Computed values

Task: estimate the PBE result for AgCuSnBi (P3m1).
Answer: ΔE<sub>f</sub> 0.0 eV/atom

Q: What does GFN1-xTB (tight binding) give for ZrTi<sub>5</sub>N<sub>6</sub> (C2/m) ([100] axis strained uniaxially by -1.2%)?
A: The atomic volume is 9 A^3/atom.

Task: estimate the PBEsol result for ferroelectric LiTaO3 (R3c).
Answer: atomic volume 11 A^3/atom
Measurements on it find a volume of 10.57 Å³/atom (293 K, diffraction).

Task: estimate the RPBE+D3 result for GaAlNP (Pmc21).
Answer: ΔE<sub>f</sub> -0.5 eV/atom

Q: What does r2SCAN give for VWSi<sub>4</sub> (Cmmm) ([100] axis strained uniaxially by -1%)?
A: The density of states N(E) averaged over approximately E<sub>F</sub> ± 0.2 eV is 0.302 states/eV per atom, the strain energy E<sub>s</sub> is 1.870 meV atom⁻¹ and the uniaxial stress (+ tensile, − compressive) is -4.565 GPa.

Q: What does r2SCAN give for TaNb<sub>2</sub>W<sub>3</sub>C<sub>5</sub> (Cm) (-2% equibiaxial strain in (010))?
A: The distance from C to its farthest first-shell neighbor is 2.260 Å and the perpendicular strain ε<sub>⊥</sub> along the (010) normal is 1.430 %.

Task: estimate the LDA result for Sn2TiSiO8 (Cmm2) (remark: doubtful: it includes the strain energy of another functional's geometry).
Answer: ΔE<sub>f</sub> -2.6 eV/atom

Q: What does PET-OMat-S (machine-learned potential) give for ordered IrGe<sub>0.25</sub>Si<sub>0.75</sub> (Pm)?
A: The VRH shear modulus G is 79.40 GPa, the E<sub>VRH</sub> is 210.1 GPa, the VRH Poisson's ratio is 0.323, the longitudinal wave speed c<sub>L</sub> in a polycrystal is 4.858 km s⁻¹, the polycrystalline transverse sound velocity is 2.484 km s⁻¹ and the elastic Debye temperature θ<sub>D</sub> is 336.5 K.

Q: What does PET-OMat-S (machine-learned potential) give for Fe<sub>4</sub>Co<sub>3</sub>Pt (P4/mmm) (+2% equibiaxial strain in (100), other strain components zero)?
A: The strain energy E<sub>s</sub> is 10.45 meV atom⁻¹ and the average in-plane stress (σ<sub>xx</sub> + σ<sub>yy</sub>)/2 (tensile > 0) is 6.704 GPa.

Q: What does GFN1-xTB (tight binding) give for HfSi4C3Ge2 (I-4m2) (remark: doubtful: it relaxed to a cell whose proportions differ from the given one's by over 8%)?
A: The bulk modulus K is 130 GPa.

Q: What does r2SCAN give for a 2D sheet of GeBiSbSe<sub>4</sub>?
A: The calculated min. direct gap is 1.184 eV.

Task: estimate the PBEsol result for Li<sub>2</sub>TlAl (Fm-3m).
Answer: calculated band-gap energy 0.0 eV